Task: estimate the DFT-PBEsol result for the Ru-Cu-Al compound RuCuAl (space group No. 216).
Answer: lattice constant a 5.605 Å, density 7.226 g/cm³ and mean distance to the nearest neighbour 2.427 Å

Q: What does DFT-PBEsol give for B3 ZnO?
A: The lattice constant a is 4.559 Å, the density is 5.706 g/cm³, the mean distance to the nearest neighbour is 1.974 Å and the shortest distance from Zn to another atom is 1.974 Å.
Measurements on it find a = 4.463 Å (zinc blende). Measurements on ZnO (zincite, P63mc) find a density of 5.68 g/cm³ (from specific gravity).

Q: What does DFT-PBEsol give for the cadmium zinc telluride CdZn3Te4 (space group No. 156) (under biaxial strain of +2.4% in the (0001) plane)?
A: The lattice constant a is 4.453 Å, the lattice constant c is 14.19 Å, the density is 5.582 g/cm³, the mean distance to the nearest neighbour is 2.664 Å, the shortest distance from Zn to its first shell of neighbours is 2.634 Å and the longest distance from Zn to its first shell of neighbours is 2.695 Å.

Task: estimate the DFT-PBEsol result for the iron germanide FeGe2 (space group No. 69) (under biaxial strain of -1% in the (001) plane).
Answer: lattice constant a 4.909 Å, lattice constant b 8.150 Å, lattice constant c 8.165 Å, density 8.178 g/cm³, mean distance to the nearest neighbour 2.485 Å and shortest distance from Ge to its first shell of neighbours 2.499 Å
In experiments on unstrained FeGe2 (tetragonal, I4/mcm), the density is 7.7 g/cm³.

Q: What does PBE+D3(BJ) give for the tungsten rhenium tin selenide WReSnSe6 (space group No. 8)?
A: The lattice constant a is 12.00 Å, the lattice constant b is 3.178 Å, the lattice constant c is 10.53 Å, the density is 8.298 g/cm³, the mean distance to the nearest neighbour is 2.578 Å and the β of the conventional cell is 106.3 °.

Q: What does DFT-PBEsol give for the cadmium mercury sulfide CdHgS2 (space group No. 160)?
A: The lattice constant a is 4.144 Å, the lattice constant c is 20.25 Å, the density is 6.237 g/cm³ and the mean distance to the nearest neighbour is 2.529 Å.

Q: What does DFT-PBE give for GaAlAsSb (space group No. 156) (under biaxial strain of -1.5% in the (0001) plane)?
A: The lattice constant a is 4.169 Å, the lattice constant c is 7.009 Å, the density is 4.617 g/cm³, the mean distance to the nearest neighbour is 2.535 Å, the shortest distance from Sb to its first shell of neighbours is 2.618 Å and the longest distance from Sb to its first shell of neighbours is 2.685 Å.

Task: estimate the DFT-PBEsol result for Fe2PtNi2 (space group Cm) (+3% biaxial strain in the (001) plane).
Answer: lattice constant a 8.676 Å, lattice constant b 2.682 Å, lattice constant c 6.282 Å, density 11.70 g/cm³, mean distance to the nearest neighbour 2.475 Å and shortest distance from Ni to its first shell of neighbours 2.434 Å

Q: What does PBE+D3(BJ) give for NbPBr (space group No. 187)?
A: The lattice constant a is 3.360 Å, the lattice constant c is 24.16 Å, the density is 5.729 g/cm³, the mean distance to the nearest neighbour is 2.552 Å, the shortest distance from Nb to its first shell of neighbours is 2.442 Å and the longest distance from Nb to its first shell of neighbours is 2.688 Å.

Q: What does DFT-PBE give for ZnGeO3 (space group No. 15)?
A: The lattice constant a is 10.22 Å, the lattice constant b is 9.532 Å, the lattice constant c is 5.490 Å, the density is 4.933 g/cm³, the mean distance to the nearest neighbour is 1.823 Å and the β of the conventional cell is 110.5 °.

Task: estimate the rev-vdW-DF2 result for Ge2As2Te5 (space group No. 164) (under biaxial strain of -0.8% in the (0001) plane).
Answer: lattice constant a 4.116 Å, lattice constant c 16.82 Å, density 6.281 g/cm³, mean distance to the nearest neighbour 2.905 Å, shortest distance from As to its first shell of neighbours 2.847 Å and longest distance from As to its first shell of neighbours 3.021 Å
When unstrained Ge2As2Te5 (trigonal, P-3m1) is measured, a = 4.084, c = 17.01 Å and the density is 6.3 g/cm³ (X-ray density).

Q: What does DFT-PBE give for the scandium vanadium silicide ScVSi2 (space group No. 51)?
A: The lattice constant a is 4.165 Å, the lattice constant b is 7.074 Å, the lattice constant c is 4.148 Å, the density is 4.132 g/cm³, the mean distance to the nearest neighbour is 2.602 Å and the shortest distance from V to its first shell of neighbours is 2.551 Å.

Task: estimate the DFT-PBEsol result for the yttrium lutetium oxide YLuO3 (space group No. 156) (under uniaxial strain of +1.6% in the [0001] direction).
Answer: lattice constant a 3.570 Å, lattice constant c 5.807 Å, density 8.082 g/cm³, mean distance to the nearest neighbour 2.221 Å, shortest distance from Y to its first shell of neighbours 2.174 Å and longest distance from Y to its first shell of neighbours 2.501 Å

Task: estimate the DFT-PBE result for Hf5C2N3 (space group No. 12) (under biaxial strain of -4.5% in the (001) plane).
Answer: lattice constant a 10.27 Å, lattice constant b 3.096 Å, lattice constant c 8.078 Å, density 14.13 g/cm³, mean distance to the nearest neighbour 2.207 Å and shortest distance from C to its first shell of neighbours 2.203 Å

Task: estimate the DFT-PBE result for the Co-Cu-In compound CoCuIn3 (space group No. 156) (under biaxial strain of -1% in the (11-20) plane).
Answer: lattice constant a 4.462 Å, lattice constant c 5.339 Å, density 8.343 g/cm³, mean distance to the nearest neighbour 2.638 Å, shortest distance from In to its first shell of neighbours 2.629 Å and longest distance from In to its first shell of neighbours 3.360 Å

Q: What does DFT-PBE give for the lutetium cobalt silicide Lu2Co3Si5 (space group No. 15)?
A: The lattice constant a is 10.63 Å, the lattice constant b is 11.33 Å, the lattice constant c is 5.428 Å and the β of the conventional cell is 118.4 °.

Q: What does DFT-PBE give for the lanthanum ruthenium aluminum oxide La2RuAlO6 (space group No. 123) (4 GPa)?
A: The lattice constant a is 5.502 Å, the lattice constant c is 3.817 Å, the density is 7.211 g/cm³ and the mean distance to the nearest neighbour is 2.052 Å.

Q: What does DFT-PBEsol give for MoCo2B4 (space group Immm)?
A: The lattice constant a is 3.007 Å, the lattice constant b is 3.034 Å, the lattice constant c is 12.37 Å, the density is 7.568 g/cm³, the mean distance to the nearest neighbour is 1.926 Å and the shortest distance from B to its first shell of neighbours is 1.783 Å.
Experiment gives it a = 3.013, b = 3.072, c = 12.524 Å (single crystal, 293 K, single-crystal X-ray diffraction, on the paper's own axes).

Q: What does DFT-PBEsol give for the lithium tantalum niobium oxide Li2TaNbO6 (space group No. 148) (under biaxial strain of +3% in the (0001) plane)?
A: The lattice constant a is 5.321 Å, the lattice constant c is 13.44 Å, the density is 5.800 g/cm³, the mean distance to the nearest neighbour is 2.009 Å, the shortest distance from Nb to its first shell of neighbours is 1.990 Å and the longest distance from Nb to its first shell of neighbours is 1.990 Å.

Q: What does rev-vdW-DF2 give for WMoTe4 (space group P-6m2) (at 1.5 GPa)?
A: The lattice constant a is 3.510 Å, the lattice constant c is 13.79 Å, the density is 8.916 g/cm³, the mean distance to the nearest neighbour is 2.726 Å, the shortest distance from W to its first shell of neighbours is 2.729 Å and the longest distance from W to its first shell of neighbours is 2.729 Å.

Q: What does DFT-r2SCAN give for ZnSiN2 (space group No. 160)?
A: The lattice constant a is 3.053 Å, the lattice constant c is 15.54 Å, the density is 4.824 g/cm³, the mean distance to the nearest neighbour is 1.773 Å, the shortest distance from Si to its first shell of neighbours is 1.644 Å and the longest distance from Si to its first shell of neighbours is 1.644 Å.

Task: estimate the DFT-PBE result for PbCd2SSe2 (space group No. 164) (under biaxial strain of +1.2% in the (0001) plane).
Answer: lattice constant a 4.155 Å, lattice constant c 9.987 Å, density 6.919 g/cm³, mean distance to the nearest neighbour 2.883 Å, shortest distance from S to its first shell of neighbours 2.830 Å and longest distance from S to its first shell of neighbours 2.830 Å

Task: estimate the DFT-PBEsol result for YScN2 (space group I41/amd).
Answer: lattice constant a 4.690 Å, lattice constant c 9.293 Å, density 5.261 g/cm³ and mean distance to the nearest neighbour 2.269 Å

Q: What does DFT-PBE give for zinc-blende HgSe (under biaxial strain of -1.2% in the (111) plane)?
A: The lattice constant a is 6.231 Å, the density is 7.677 g/cm³, the mean distance to the nearest neighbour is 2.698 Å, the shortest distance from Hg to its first shell of neighbours is 2.698 Å, the longest distance from Hg to its first shell of neighbours is 2.701 Å and the strain normal to the (111) plane is 0.995 %.
As measured, unstrained HgSe (F-43m) has a = 6.086 Å and a density of 8.25 g/cm³ (300 K).

Q: What does DFT-PBEsol give for the hafnium niobium titanium oxide HfNbTi2O8 (space group No. 35) (5 GPa)?
A: The lattice constant a is 6.566 Å, the lattice constant b is 6.633 Å, the lattice constant c is 6.050 Å, the density is 6.240 g/cm³, the mean distance to the nearest neighbour is 1.968 Å and the shortest distance from O to its first shell of neighbours is 1.928 Å.

Q: What does PBE+U give for the calcium manganese molybdenum oxide Ca4Mn6MoO16 (space group No. 42)?
A: The lattice constant a is 13.46 Å, the lattice constant b is 13.48 Å and the lattice constant c is 9.554 Å.

Q: What does PBE+D3(BJ) give for the zirconium tungsten molybdenum sulfide ZrWMo2S8 (space group No. 25) (under uniaxial strain of -2% in the [100] direction)?
A: The lattice constant a is 3.164 Å, the lattice constant b is 12.01 Å, the lattice constant c is 5.664 Å, the density is 5.581 g/cm³, the mean distance to the nearest neighbour is 2.416 Å and the shortest distance from S to its first shell of neighbours is 2.394 Å.

Q: What does DFT-r2SCAN give for AgLiTa2S6 (space group Cmmm) (at 1.5 GPa)?
A: The lattice constant a is 9.122 Å, the lattice constant b is 9.140 Å, the lattice constant c is 4.735 Å, the density is 5.628 g/cm³, the mean distance to the nearest neighbour is 2.474 Å and the shortest distance from Ta to its first shell of neighbours is 2.368 Å.

Q: What does DFT-PBEsol give for HfCrNbN3 (space group Imm2) (at 16 GPa)?
A: The lattice constant a is 3.020 Å, the lattice constant b is 4.300 Å, the lattice constant c is 9.001 Å, the density is 10.38 g/cm³, the mean distance to the nearest neighbour is 2.084 Å and the mean distance from the Cr site to its 6 nearest neighbours is 2.090 Å.

Task: estimate the DFT-PBEsol result for GeSc2Te4 (space group I-4m2) (at 3 GPa).
Answer: lattice constant a 5.730 Å, lattice constant c 11.33 Å, density 6.009 g/cm³, mean distance to the nearest neighbour 2.840 Å and mean distance from the Sc site to its 6 nearest neighbours 2.861 Å

Q: What does DFT-PBEsol give for the hafnium titanium nitride HfTiN2 (space group No. 123) (10 GPa)?
A: The lattice constant a is 3.061 Å, the lattice constant c is 4.319 Å, the density is 10.44 g/cm³, the mean distance to the nearest neighbour is 2.160 Å, the shortest distance from Ti to its first shell of neighbours is 2.160 Å and the longest distance from Ti to its first shell of neighbours is 2.164 Å.

Task: estimate the DFT-PBE result for the hafnium zirconium silicide HfZrSi2 (space group No. 11) (under biaxial strain of +0.5% in the (001) plane).
Answer: lattice constant a 5.312 Å, lattice constant b 3.819 Å, lattice constant c 6.933 Å, density 7.695 g/cm³, mean distance to the nearest neighbour 2.609 Å and shortest distance from Zr to its first shell of neighbours 2.730 Å